DFT results

formula  space group  system  functional  remark  result  measured
SnPbAl2Rb2  P4mm, #99  -  HSE06  doubtful  D(E) averaged from about 0.2 eV below to about 0.2 eV above EF 0.129 states/eV per atom  -
Ni4Co5Al  P3m1, #156  -  PBEsol  -  D(E) averaged from about 0.2 eV below to about 0.2 eV above EF 1.057 states/eV per atom; near-EF spin polarization -56.33 %; maximum local spin moment 1.642 μB  -
NiSi  Pmmn, #59  -  HSEsol  -  D(E) averaged from about 0.2 eV below to about 0.2 eV above EF 0.188 states/eV per atom; mean carrier speed at the Fermi energy 8.351 10⁵ m/s  -
CaFeNiSi2  I-4m2  -  r2SCAN-L  doubtful: the average over energy may be far from the value at the Fermi level itself, and can even change the other way  D(E) averaged from about 0.2 eV below to about 0.2 eV above EF 0.453 states/eV per atom  -
La3Zn4Si2  P-62m  on the lattice of Sc3Zn4Si2  OFR2  -  D(E) averaged from about 0.2 eV below to about 0.2 eV above EF 0.450 states/eV per atom  -
GaCr2N  R3m, #160  -  r²SCAN  -  D(E) averaged from about 0.2 eV below to about 0.2 eV above EF 0.391 states/eV per atom; mean carrier speed at the Fermi energy 3.505 10⁵ m/s; near-EF spin polarization -7.79 %; maximum local spin moment 2.562 μB; relative energy vs. the P63/mmc polymorph 39.92 meV per atom  GaCr2N (P63/mmc): ordered moment = 1.56 μB (for Cr, 6 K, neutron powder diffraction)
tetragonal Mo2B  I4/mcm, #140  -  PBEsol  -  D(E) averaged from about 0.2 eV below to about 0.2 eV above EF 0.696 states/eV per atom  -
PtCoMn2  P4/mmm, #123  -  LDA  -  D(E) averaged from about 0.2 eV below to about 0.2 eV above EF 0.667 states/eV per atom; near-EF spin polarization 54.34 %; maximum local spin moment 3.140 μB  -
PdZr6Se2  P-62m, #189  at 10 GPa  vdW-DF3-opt2  -  D(E) averaged from about 0.2 eV below to about 0.2 eV above EF 0.564 states/eV per atom  -
cubic Laves phase Al2La  Fd-3m, #227  -  PBEsol  -  D(E) averaged from about 0.2 eV below to about 0.2 eV above EF 0.642 states/eV per atom  -
ordered CdS0.75Te0.25  Cmmm, #65  -  MGGAC  -  D(E) averaged from about 0.2 eV below to about 0.2 eV above EF 0.027 states/eV per atom  -
Hf2TaSe4Te2  C2/m  +1.5% shear strain between [010] and [001]  r2SCAN+D3(BJ)  -  D(E) averaged from about 0.2 eV below to about 0.2 eV above EF 0.339 states/eV per atom; E_strain 0.576 meV per atom; shearing stress (τ) 0.474 GPa  -
Ni3Co  P63/mmc  +2.4% biaxial strain in the (0001) plane, other dimensions held  HSE06  doubtful: the cells may be in different spin or electronic states, so their differences needn't come from the stated change  D(E) averaged from about 0.2 eV below to about 0.2 eV above EF 0.415 states/eV per atom; near-EF spin polarization -53.28 %; maximum local spin moment 2.141 μB  unstrained Ni3Co (alloy, Fm-3m): ordered moment = 1.9 μB (for Co, neutron diffuse scattering)
Al4PdAg3Mg2  P1, #1  +2.4% [100] uniaxial strain, lateral dimensions fixed  PBEsol  -  D(E) averaged from about 0.2 eV below to about 0.2 eV above EF 0.297 states/eV per atom; E_strain 4.085 meV per atom; uniaxial stress (tension positive) 2.948 GPa  -
Ag2InSb  P21/m, #11  -  SG4  -  D(E) averaged from about 0.2 eV below to about 0.2 eV above EF 0.361 states/eV per atom  -
Fe2LaMgSb2  P-3m1, #164  -  PBEsol+SOC  -  D(E) averaged from about 0.2 eV below to about 0.2 eV above EF 1.164 states/eV per atom; maximum local spin moment 1.805 μB; maximum absolute local orbital moment 0.140 μB  -